First-principles data

L12 Mn3Ge in Pm-3m, +1.2% uniaxial strain along [001] | r2SCAN meta-GGA | density of electronic states g(E) within roughly 0.2 eV on either side of the Fermi level: 0.621 states/eV per atom | mean Fermi speed: 2.916 10⁵ m/s | spin polarisation near the Fermi level: -41.12 % | maximum local spin moment: 3.256 Bohr magnetons | E_strained − E_unstrained: 0.857 meV atom⁻¹ | tension-positive uniaxial stress: 1.744 GPa; vs lab value: unstrained Mn3Ge (Pm-3m): ordered moment = 0.87 μB (powder, for Mn, saturation magnetisation per Mn)
tetragonal CaIr2PSi in I4mm, #107, using the CaCo2SiP cell parameters | HISS | density of electronic states g(E) within roughly 0.2 eV on either side of the Fermi level: 0.197 states/eV per atom
trigonal HfTi2Zn3 in P-3m1, #164 | r2SCAN meta-GGA | density of electronic states g(E) within roughly 0.2 eV on either side of the Fermi level: 0.364 states/eV per atom
BaMgCu2P2 in P-3m1 | WC | density of electronic states g(E) within roughly 0.2 eV on either side of the Fermi level: 0.118 states/eV per atom
BaZnCuSi in R3m | r²SCAN+SOC | density of electronic states g(E) within roughly 0.2 eV on either side of the Fermi level: 0.574 states/eV per atom | mean Fermi speed: 4.332 10⁵ m/s
tetragonal Ta5V in P4/mmm, #123, uniaxially strained by -3% along [110] | DFT (PBEsol) | density of electronic states g(E) within roughly 0.2 eV on either side of the Fermi level: 1.426 states/eV per atom | E_strained − E_unstrained: 8.837 meV atom⁻¹ | tension-positive uniaxial stress: -5.085 GPa
cubic Cl6MoTl2 in Fm-3m, #225 | DFT (PBEsol) | density of electronic states g(E) within roughly 0.2 eV on either side of the Fermi level: 0.572 states/eV per atom | spin polarisation near the Fermi level: 100 % | maximum local spin moment: 1.595 Bohr magnetons
hexagonal BiPSc2 in P6_3/mmc, #194, under an applied pressure of 1 GPa | vdW-DF3-opt1 | density of electronic states g(E) within roughly 0.2 eV on either side of the Fermi level: 0.621 states/eV per atom
cubic AlInLaY in F-43m, #216 | HSE06 hybrid DFT | density of electronic states g(E) within roughly 0.2 eV on either side of the Fermi level: 0.344 states/eV per atom | mean Fermi speed: 5.642 10⁵ m/s
orthorhombic InMgZr2 in Pmmm, #47, using the Zr2ZnIn cell parameters | DFT-LDA | density of electronic states g(E) within roughly 0.2 eV on either side of the Fermi level: 0.749 states/eV per atom | mean Fermi speed: 3.267 10⁵ m/s
trigonal AlCuW in P3_112, #151 | r2SCAN meta-GGA | density of electronic states g(E) within roughly 0.2 eV on either side of the Fermi level: 0.537 states/eV per atom
Pt4SiP in R-3m | DFT (PBEsol) | density of electronic states g(E) within roughly 0.2 eV on either side of the Fermi level: 0.790 states/eV per atom | Drude ħω_p (rms average over x, y and z): 5.589 eV | in-plane Drude plasma frequency: 5.572 eV | intraband plasma frequency ωp (E ∥ c): 5.622 eV | mean ρ0 × λ over crystal directions: 8.096 10⁻¹⁶ Ω m² | basal-plane ρλ: 8.136 10⁻¹⁶ Ω m²